Simulation summary

BLYP+D3 gives β-gallium selenide (space group P6_3/mmc) (under an applied pressure of 1.5 GPa) (remark: without LO-TO splitting) a maximum zone-center phonon frequency (no LO-TO splitting) of 303 1/cm. Measurements on GaSe (hexagonal layered (beta), P63/mmc) at ambient pressure find a highest zone-centre phonon of 306.4 cm⁻¹ (single crystal, Raman scattering). PBE+D3(BJ) gives In3Se2S (space group Cm) a formation enthalpy of -0.51 eV/atom.